Calculated properties

B6As [R-3m] by r²SCAN -> theoretical minimum direct band gap 2.966 eV; vs measured: B6As (R-3m): smallest direct gap 3.46 eV (film, room-temperature spectroscopic ellipsometry)
Ag3PS4 [I-42m, no. 121] by evGW@r2SCAN -> theoretical minimum direct band gap 2.734 eV; vs measured: Ag3PS4 (Pmn21): optical gap 2.43 eV (at room temperature, by diffuse reflectance)
Ag2ZnSnS3Te [Cm, no. 8], shear strain of +4.5% between the [100] and [010] directions by HSE06 -> theoretical minimum direct band gap 0.959 eV, strain energy per atom 1.431 meV atom⁻¹, stress in shear 0.407 GPa
CdZnSSe [P6_3mc, no. 186] by PBEsol -> theoretical minimum direct band gap 1.091 eV; vs measured: Cd0.5Zn0.5S0.5Se0.5 (wurtzite, P63mc): band gap 2.43 eV (film, 300 K, optical transmission)
AgI3 [R-3m, no. 166] by SCAN -> theoretical minimum direct band gap 0.269 eV
C4H6I2N2Zn [Cmcm], at 8 GPa by r2SCAN+D3(BJ) -> theoretical minimum direct band gap 3.279 eV
Sn3O4 [P21/c] by LAK -> theoretical minimum direct band gap 2.458 eV
Ta2O5 [C2/m], -2.25% biaxial strain in the (010) plane, other dimensions held by PBEsol -> theoretical minimum direct band gap 3.348 eV; vs measured: unstrained Ta2O5 (Amm2): band gap 4.0 eV (powder, diffuse reflectance)
C8H6BrN3O2 [P-1, no. 2], 2 GPa by HSE06+D3(BJ) -> theoretical minimum direct band gap 3.866 eV
TiNAt [Pmmn, no. 59], same cell size and shape as HfNAt by B3PW91 -> theoretical minimum direct band gap 0.533 eV
C12H14Cl2N2O8 [P-1], at 3 GPa by HSE06+D3 -> theoretical minimum direct band gap 4.753 eV
K6Fe2O5 [Cm, no. 8], +1.6% axial strain along [001] at fixed cross-section by HSE06 -> theoretical minimum direct band gap 2.805 eV, max. atomic spin moment m_s 3.575 μB, strain energy per atom 0.600 meV atom⁻¹, uniaxial stress (tension positive) 0.691 GPa
C18H10Cl2O2S2 [P-1, no. 2] by HSE06+D3(BJ) -> theoretical minimum direct band gap 2.014 eV; vs measured: optical gap 2.08 eV (295 K, optical spectroscopy)
cinnabar (HgS) [P3_221, no. 154], shear strain of +1.5% between the [1-100] and [11-20] directions by QSGW -> theoretical minimum direct band gap 3.092 eV; vs measured: unstrained HgS (P3221): band gap 2.0 eV
Cu2NbVO6 [R3, no. 146] by HSE06 -> theoretical minimum direct band gap 1.960 eV
cubic double perovskite Ba2ZnUO6 by M08-HX -> theoretical minimum direct band gap 7.415 eV
Cs2Cd2PBi [P4mm, no. 99] by HSE12 -> theoretical minimum direct band gap 0.713 eV
IrTeF [P3m1, no. 156] by HSE06+D3 -> theoretical minimum direct band gap 2.542 eV, Hill shear modulus 25.56 GPa, Hill Young's modulus E_H 64.94 GPa, C11 153.3 GPa, C12 54.70 GPa, C13 24.94 GPa
Ga2Al3P5 [Cm, no. 8], +1.5% [100] uniaxial strain by HSE06 -> theoretical minimum direct band gap 2.699 eV, median energy of optical excitations 5.508 eV
Ba2Bi2O7 [C2/m, no. 12], (010) in-plane biaxial strain of -2.4% by GW (G0W0@r2SCAN) -> theoretical minimum direct band gap 3.168 eV
C26H12Se8 [P-1, no. 2], same cell size and shape as C26H12S8 by HSE06+D3(BJ) -> theoretical minimum direct band gap 1.827 eV, reciprocal of the direction-averaged inverse hole effective mass 0.793 mₑ
SnTeS4 [P-1], -1% biaxial strain in the (100) plane by GW (G0W0@r2SCAN) -> theoretical minimum direct band gap 1.469 eV
CH3Br [Cmc21] by HSE06+D3 -> theoretical minimum direct band gap 6.120 eV
CaPb3Ge2O8 [C2, no. 5], +1% [010] uniaxial strain by DD-r2SCANH -> theoretical minimum direct band gap 4.894 eV